Within r2SCAN+rVV10, UPaO₅ (space group Ima2) is found to have a cell volume per atom of 12 Å3/atom.

PaCBr (space group Pmmn) was studied in r2SCAN+rVV10, where its cell volume per atom equals 25 Å3/atom.

Within r2SCAN+rVV10, CuYTl₂Te₃ (space group P6₃/mmc) is found to have a cell volume per atom of 31 Å3/atom.

Within r²SCAN, NbFeO₄ (space group Pnc2) is found to have a cell volume per atom of 11 Å3/atom. Experimentally, NbFeO4 (P2/c) has a volume of 10.82 Å³/atom (diffraction).

TlCl (space group P6₃/mmc) was studied in r2SCAN+rVV10, where its cell volume per atom equals 40 Å3/atom. Experimentally, TlCl (Pm-3m) has a volume of 29.68 Å³/atom (diffraction).

Within r²SCAN, NaTl2RhF6 (space group Fm-3m) is found to have a cell volume per atom of 15 Å3/atom. When it is measured, the volume is 15.49 Å³/atom (diffraction).

BaCs₂Ge₄ (space group I4̄2m) was studied in r²SCAN, where its cell volume per atom equals 40 Å3/atom.

Within r2SCAN+U, Fe₃Nd₄O₁₂ (space group R3̄) is found to have a cell volume per atom of 12 Å3/atom.